Ni3Sb [Pm-3m] by PBEsol => volume 12.5 Å³ per atom [experiment: Ni3Sb (Pmmn): volume 13.02 Å³/atom (diffraction)]
cubic AuLi3 [No. 221] by MS-B86bl => volume 15.7 Å³ per atom [experiment: AuLi3 (Fm-3m): volume 15.64 Å³/atom (diffraction)]